Calculated properties

With BEEF-vdW, we obtain for Cs2SrCaI6 in Fm-3m (remark: doubtful) a hole effective mass mh* harmonically averaged over directions of 1.288 mₑ.

With SevenNet-0+D3(BJ) (machine-learned potential), we obtain for Zn3SeTeS in Cc a formation enthalpy of -0.6 eV atom⁻¹.

With MS-PBEl, we obtain for MnNi3Ga2 in P-3m1 (-0.75% (0001) biaxial strain) a magnetic moment per atom of 0.7 Bohr magnetons per atom.

With r2SCAN, we obtain for GeSi3 in P-4m2 (-0.75% (001) biaxial strain) (remark: without LO-TO splitting) a highest phonon wavenumber at q = 0 (without LO–TO splitting) of 500 cm^-1. In the lab, Si0.75Ge0.25 (diamond-type random alloy, Fd-3m) shows a highest zone-centre phonon of 502 cm⁻¹ (film, 300 K, Raman scattering).